DFT results

| Compound | Symmetry | Case | Functional | Remark | Result | measured |
|---|---|---|---|---|---|---|
| hexagonal gallium ferrite | P6$_{3}$/mmc, hexagonal | - | DFT-r2SCAN | not the ground state | magnetic moment 1.00 Bohr magnetons per atom | FeGaO3 (orthorhombic Pc2_1n, Pna21): saturation moment per atom = 0.09 μB (ceramic, 5 K, vibrating sample magnetometry) |
| KAlBiH | P3m1 | - | DFT-r2SCAN | - | largest normal-mode wavenumber at the simulation cell's Brillouin-zone center 1602 1/cm | - |
| rhombohedral ordered Si$_{0.5}$Ge$_{0.25}$Sn$_{0.25}$ | R3m, rhombohedral | - | OFR2 | - | V/N 23.8 Å³ per atom | - |
| Ti2TaNbCu8 | C2/m | +2% biaxial strain in the (010) plane | rVV10 | - | computed E$_{gap}$ 0.00 eV | - |